{"formula": "Ta3Mo3N4", "sg": "P4mm", "xc": "r2SCAN", "bulk modulus [GPa]": 331}
{"formula": "Co2FeSi", "sg": "Fm-3m", "xc": "r2SCAN", "largest atomic moment [μB]": 3.10, "magnetisation [T]": 1.59, "size of the spin polarisation at Fermi level [%]": 70, "lab value": "ordered moment 2.6 μB (L2_1 full Heusler, for Fe, 300 K, XMCD at L2), saturation magnetisation 1.546 T (bulk)"}
{"formula": "MgP4", "sg": "P4_12_12, tetragonal", "xc": "r2SCAN+rVV10", "change of the mean refractive index with pressure [10⁻³ per GPa]": 18.24, "largest stress-optic coefficient [per TPa]": 8.91, "largest acousto-optic figure of merit for longitudinal sound [10⁻¹⁵ s³/kg]": 12.33, "largest Brillouin figure n⁷p²/ρv [10⁻⁹ m² s/kg]": 1614}
{"formula": "BaGa2Al2", "sg": "I4/mmm, tetragonal", "xc": "r2SCAN", "shear modulus [GPa]": 42, "Young's modulus [GPa]": 100}